Simulation summary

LiMn2S4 [I4_1/amd], on the lattice of LiMn2Se4 / DFT-LDA / maximum atom-resolved spin moment 3.282 Bohr magnetons
Ag2Sn3 [P-3m1] / PET-OMat-S (machine-learned potential) (remark: doubtful: it relaxed to a cell whose proportions differ from the given one's by over 8%) / bulk modulus B_0 47 GPa
beta-tin germanium / GGA-PBEsol / DOS within ~0.2 eV of E_F 0.390 states/eV per atom / mean Fermi velocity ⟨v_F⟩ 13.53 10⁵ m/s
GeTa2C2Sn [P3m1] / DFT-LDA / average volume per atom 16 A^3/atom
YSc4N5 [Immm], -3% biaxial strain in the (100) plane / GGA-PBE / unit-cell parameter a 3.298 Å / b-axis lattice constant 4.477 Å / c 15.79 Å / ρ 4.827 g/cc / mean distance to the closest neighbouring atom 2.237 Å / shortest bond length from Sc to its first coordination sphere 2.233 Å
Sr2MoReO6 [Fm-3m] / MACE-MPA-0 (machine-learned potential) / bulk modulus B_0 160 GPa
Ta2VC3 [I4/mmm], +1.5% biaxial strain in the (001) plane / PET-OMat-S (machine-learned potential) / total energy per atom referenced to zero strain 9.853 meV atom⁻¹ / average in-plane stress (tensile positive) 9.496 GPa
Zn3InAlO6 [R3m], at 3 GPa / GGA-PBEsol / volume strain ε_V -1.984 %
spinel nickel(II) chromite [Fd-3m], -1.5% uniaxial strain along [001] / rigid-ion Morse (force field) / average volume per atom 10 A^3/atom; vs expt.: unstrained NiCr2O4 (Fd-3m): volume = 10.24 Å³/atom (302 K, diffraction)
NbRuCoAl [P4mm] / GGA-PBEsol (remark: without LO-TO splitting) / highest optical phonon frequency at Γ 381 cm-1
CoPt3Cu2 [P3m1], -3% biaxial strain in the (11-20) plane / PET-OMat-S (machine-learned potential) / total energy per atom referenced to zero strain 27.26 meV atom⁻¹ / average in-plane stress (tensile positive) -10.59 GPa
TaNbMo4P6 [Cm], -3% biaxial strain in the (100) plane / PET-OMAD-S (machine-learned potential) / average volume per atom 14 A^3/atom
Ge6S3SeTe2 [C2/m] / PET-MAD-S 1.6 (machine-learned potential) / enthalpy of formation -0.1 eV/atom
ZrTiSnS6, 2D form / GGA-PBEsol / direction-averaged hole mass m_h (harmonic mean) 0.393 m_e
Pb3BiSb5Te12, 2D form / DFT-LDA / electron affinity χ 4.7 eV
W2SeTe3 [Pm] / r2SCAN+D3(BJ) / ρ 9.226 g/cc / mean distance to the closest neighbouring atom 2.673 Å / unit-cell parameter a 6.191 Å / b-axis lattice constant 3.443 Å / β (conventional cell) 93.21 deg / avg. NN distance at the W site (8 neighbors) 2.746 Å
MgAuF3 [Pm-3m] / GGA-PBEsol / frequency of the lowest Γ-point optical mode (negative values denote imaginary frequencies) 61.42 cm-1
Sn4GeSi3 [Pmm2], +2.4% biaxial strain in the (010) plane / r²SCAN / maximum first-shell bond length around tin 2.814 Å / (010) out-of-plane strain -1.207 %
CdHgSSe [Pmm2] / HSE / computed bandgap energy 0.9 eV
HfZrW2Mo2 [Imm2], at 3 GPa / r²SCAN / DOS within ~0.2 eV of E_F 0.444 states/eV per atom
Ga4Se3S, 2D form / GGA-PBEsol / electron affinity χ 3.8 eV
Sr3Mn2O6 [R-3c] / PBE+U / unit-cell parameter a 9.707 Å / c 11.13 Å
titanium [Fm-3m] / CHGNet 0.3.0 (machine-learned potential) / bulk modulus B_0 83 GPa; vs expt.: Ti (P63/mmc): bulk modulus = 108 GPa (polycrystal, annealed, commercial purity)
Sb2PI [R-3m], at 4.5 GPa / GGA-PBE / unit-cell parameter a 3.700 Å / c 25.59 Å / ρ 6.590 g/cc / mean distance to the closest neighbouring atom 2.893 Å / avg. NN distance at the Sb site (3 neighbors) 2.755 Å
hafnium zirconate [Pc], +2.25% uniaxial strain along [001], other dimensions held / GGA-PBEsol / total energy per atom referenced to zero strain 4.564 meV atom⁻¹ / tension-positive uniaxial stress 6.359 GPa
Hf3Ni4Ge2Si2 [Immm] / GGA-PBE / average volume per atom 14 A^3/atom
CeCuBi [F-43m], on the lattice of CePdBi / GGA-PBE / mean Fermi velocity ⟨v_F⟩ 0.852 10⁵ m/s / spin polarization near E_F 71.36 % / maximum atom-resolved spin moment 0.767 Bohr magnetons
W3Ti4MoSi8 [Pm] / rev-vdW-DF2 (remark: doubtful: it includes the strain energy of another functional's geometry) / enthalpy of formation -0.4 eV/atom
MgCdH3F [Amm2] / PET-MAD-S 1.6 (machine-learned potential) (remark: without LO-TO splitting) / highest optical phonon frequency at Γ 1440 cm-1
Ti3SnO8 [R-3] / GGA-PBEsol / average volume per atom 10 A^3/atom
sodium tetrahydroaluminate [I-4m2] / GGA-PBE (remark: doubtful) / conduction-band effective mass 0.49 m_e
lead monosulfide [P6_3/mmc] / r²SCAN / ρ 6.126 g/cc / mean distance to the closest neighbouring atom 2.886 Å / unit-cell parameter a 4.998 Å / c 5.996 Å / avg. NN distance at the Pb site (4 neighbors) 2.914 Å; vs expt.: PbS (phase not stated): density = 7500 kg/m³ (cubic)